Crystal; Symmetry; Case; Method; Remark; Result; experiment
BiIn3Te6; R3m; -; optB88-vdW; doubtful: it includes the strain energy of another functional's geometry; E_f -0.23 eV atom⁻¹; -
CaAu2In; P4/mmm, No. 123; -; vdW-DF-cx; -; softest optical mode frequency at q = 0 (negative if unstable) 45.34 cm^-1; -
LaSc2InN; P4/mmm, No. 123; -; r²SCAN; -; room-temperature resistivity 41.2 μΩ-cm; -
Zr2Pt2GaSb; I-42d, No. 122; -; GGA-PBEsol; -; "harmonic average of the effective mass of holes over crystal directions 0.610 m_e; Hill shear modulus 63.32 GPa; VRH Young's modulus 166.3 GPa; elastic tensor component C11 217.4 GPa; elastic tensor component C12 115.1 GPa"; -
Ba2Cu2HfSe5; C2/m, No. 12; -; r²SCAN; -; atomic volume 25.1 Å3/atom; -
Cs2MgCdP2; P-4m2; -; HSE; -; atomic volume 30.0 Å3/atom; -
BaPtAl3; I4mm, No. 107; -; MACE-MPA-0 (machine-learned potential); -; softest optical mode frequency at q = 0 (negative if unstable) 81.00 cm^-1; -
TaW2MoP4; P-6m2; -; WC; -; calculated Eg 0.00 eV; -
VNi2; Immm, No. 71; on the lattice of MoNi2; GAM; -; "electronic density of states near the Fermi level (within about 0.2 eV) 1.059 states/eV per atom; average band velocity magnitude at EF 2.854 10⁵ m/s"; -
Mg2Zn4TeSSe4; C2/m, No. 12; on the lattice of Mg2Cd4TeSSe4; HISS; -; calculated Eg 0.55 eV; -
MgCu3B; P63/mmc, No. 194; -; TASK; -; calculated Eg 0.00 eV; -
MgAgGaTe3; Cm, No. 8; -; optPBE-vdW; -; B0 37 GPa; -
AgZnInS3; Cm, No. 8; -; rev-vdW-DF2; doubtful; harmonic average of the effective mass of holes over crystal directions 1.023 m_e; -
TiZn2; P-3m1; on the lattice of ScZn2; PBEsol+DMFT; -; "largest screened d-shell local moment in the paramagnetic phase 0.382 μB; maximum instantaneous local moment of a d shell 1.835 μB; effective mass enhancement 1.335"; -
FePd7; Fm-3m, No. 225; -; GGA-PBEsol; without LO-TO splitting; highest phonon wavenumber at q = 0 (without LO–TO splitting) 247 cm^-1; -
Sc3Sb2Se; Immm, No. 71; -3.6% uniaxial strain along [100]; r²SCAN; -; "first-shell Se bond distance (max.) 2.893 angstrom; average lateral strain 1.010 %"; -
Li3Cl2At; Imm2; +2.4% biaxial strain in the (001) plane; GGA-PBEsol; -; atomic volume 24.1 Å3/atom; -
NiCu2Pt; P4/mmm, No. 123; -; r²SCAN; -; "ρλ figure of merit for basal-plane transport 6.171 10⁻¹⁶ Ω m²; c-axis resistivity scaling figure of merit (ρ0λ) 10.09 10⁻¹⁶ Ω m²"; -
Ti3Cu; Immm; -; EAM (force field); -; "Hill shear modulus 34.77 GPa; VRH Young's modulus 94.35 GPa; VRH Poisson's ratio 0.357; isotropic aggregate VP 5.448 km s⁻¹; S-wave velocity of the polycrystalline material 2.570 km s⁻¹; Debye temperature ΘD from the average sound velocity 339.4 K"; -
YAuAl2; Cmcm; -; r2SCAN+SOC; -; atomic volume 19.2 Å3/atom; -
Co4SbAs3S4; P1; -; HSE; -; calculated Eg 1.61 eV; -
Mg2NBr; R3m, No. 160; -; RS-DDH; -; calculated Eg 3.17 eV; -
Mg3Hg2Te5; R3m; -; GGA-PBEsol; -; softest optical mode frequency at q = 0 (negative if unstable) 15.87 cm^-1; -
Hf3Al2B4; R32, No. 155; -0.8% uniaxial strain along [1-100]; r²SCAN; -; atomic volume 12.4 Å3/atom; -
Na2PbI4; Cmmm, No. 65; -; r²SCAN; -; static dielectric constant 10.3; -
BaHgSbH; P4/nmm, No. 129; -; GGA-PBEsol; -; atomic volume 23.7 Å3/atom; -
SnO; Pmn21; -; r2SCAN+rVV10; -; atomic volume 18.9 Å3/atom; SnO (P4/nmm): volume = 17.46 Å³/atom (diffraction)
V2CSn MAX phase; -; -; r²SCAN; -; E_f -0.41 eV atom⁻¹; -
Pd2AgZn; Fm-3m, No. 225; at 4 GPa; HSE; without LO-TO splitting; highest phonon wavenumber at q = 0 (without LO–TO splitting) 204 cm^-1; -
WMoIrRh; Pmmm, No. 47; -; GGA-PBEsol; -; atomic volume 14.5 Å3/atom; -
Zn2SbTe; Amm2; -; rev-vdW-DF2; -; atomic volume 24.1 Å3/atom; -
iron dioxide; P42nm, No. 102; +1.6% uniaxial strain along [100]; PBEsol+DMFT; -; calculated Eg 0.00 eV; -